First-principles data

rhombohedral Au<sub>4</sub>BaBi<sub>2</sub> in R-3m; LDA (VWN); density of states within about 0.2 eV of the Fermi energy: 0.346 states/eV per atom
RhRuAl2 in P4/mmm; PET-OMat-S (machine-learned potential) (remark: without LO-TO splitting); highest-frequency Γ mode without LO–TO splitting: 338 cm^-1
BaTeF6 in Fdd2, -2% uniaxial strain along [010]; DFT-r2SCAN; volume: 15.8 Å³/atom; vs measured: unstrained BaTeF6 (Fdd2): volume 16.11 Å³/atom (diffraction)
Te<sub>2</sub>V, atomically thin sheet; DFT-PBEsol; spin polarisation near the Fermi level: -21.75 %
half-Heusler ScAuSn in F-43m, +3% uniaxial strain along [001]; DFT-r2SCAN; volume: 22.7 Å³/atom; vs measured: unstrained ScAuSn (F-43m): volume 22.04 Å³/atom (diffraction)
monoclinic Cd<sub>2</sub>O<sub>8</sub>Sn<sub>3</sub> in C2/m; DFT (LDA); formation energy: -1.62 eV per atom
Li7TaSe6 in R3; HSE06@PBE; computed minimum direct energy gap: 1.705 eV
monoclinic Au<sub>3</sub>PdSn<sub>4</sub> in P2/m; PET-OMat-S (machine-learned potential); G<sub>H</sub>: 15.57 GPa; isotropic Young's modulus in the Voigt–Reuss–Hill (VRH) scheme: 43.54 GPa
m-O<sub>2</sub>Zr; PET-OMAD-S (machine-learned potential); volume: 11.6 Å³/atom; vs measured: volume 11.74 Å³/atom (diffraction)
tetragonal Al<sub>4</sub>AsP<sub>3</sub> in P-4m2, under biaxial strain of +0.75% in the (001) plane; HSE06@PBE; computed minimum direct energy gap: 2.184 eV
CaFe2O4-type Cr<sub>2</sub>NaO<sub>4</sub>; PBE+U; lattice parameter a: 8.998 Å; length of lattice vector b: 2.985 Å; c-axis lattice parameter: 10.78 Å; vs measured: a = 9.03, b = 2.917, c = 10.343 Å (5 K, time-of-flight neutron powder diffraction, on the paper's own axes)
WTa3Si2Ge2 in Pm; DFT (LDA); density of states within about 0.2 eV of the Fermi energy: 0.452 states/eV per atom